DFT results

According to mBJ, ordered ZnIn0.5Al1.5O4 (#166) (+3.6% shear strain between [1-100] and [0001]) has a theoretical min. direct gap of 4.803 eV.
According to GW (G0W0@PBE), ordered ScGa0.5Al0.5O3 (#187) (+2.4% uniaxial strain along [11-20]) has a theoretical min. direct gap of 5.268 eV.
At the HSEsol level, VCoSi (#216) (+3% biaxial strain in the (001) plane) shows a theoretical min. direct gap of 1.584 eV.
At the GFN1-xTB (tight binding) level, WSSe (#164) (+4.5% shear strain between [1-100] and [11-20]) shows a theoretical min. direct gap of 2.043 eV. As measured, WSSe (alloy, P63/mmc) has an optical gap of 1.77 eV (1 layer, micro-photoluminescence peak).
According to HSE06@PBE, SnGe2SiO8 (C2/m) (+1% uniaxial strain along [001], other dimensions held) has a theoretical min. direct gap of 3.611 eV.
According to r2SCAN+rVV10, Lu2Sn2O7 (Fd-3m) has a theoretical min. direct gap of 3.469 eV.
According to PBE+D2, GeSi7 (Pmm2) has a theoretical min. direct gap of 0.703 eV.
According to r2SCAN, Ba2SrTi3O9 (#35) has a theoretical min. direct gap of 2.659 eV.
At the PBE level, a sheet of BiScSeTe2 shows a theoretical min. direct gap of 1.051 eV.
According to PBE+D3, MgTe (#225) has a theoretical min. direct gap of 2.220 eV. In the lab, MgTe (F-43m) shows a band gap of 3.6 eV.
According to PBEsol, TiSiC2 (#160) (on the lattice of ZrSiC2) has a theoretical min. direct gap of 1.263 eV.
According to r2SCAN, Zn3InGaO6 (R3m) has a theoretical min. direct gap of 1.542 eV.
At the HSEsol level, ordered Ga0.8Al0.2As (#119) shows a theoretical min. direct gap of 1.187 eV. Measurements on Ga0.8Al0.2As (alloy, F-43m) find a band gap of 1.76 eV (film, low temperature, -400 mV bias, photocurrent onset).
According to HSE06@PBE, InAlN2 (R3m) (at 1 GPa) has a theoretical min. direct gap of 1.923 eV. In the lab, Al0.5In0.5N (alloy, wurtzite, P63mc) shows an optical gap of 2.56 eV (film, sputtered on sapphire, degenerate n-type 10^20-10^21 cm-3, Burstein-Moss shifted).
At the GW (G0W0@PBEsol) level, Ca2NCl (P-3m1) shows a theoretical min. direct gap of 3.438 eV.
According to PBE, HfO2 (#29) (at 8 GPa) has a theoretical min. direct gap of 4.641 eV. In experiments on HfO2 (monoclinic, P21/c) at ambient pressure, the smallest direct gap is 5.61 eV (powder, 300 K, diffuse reflectance).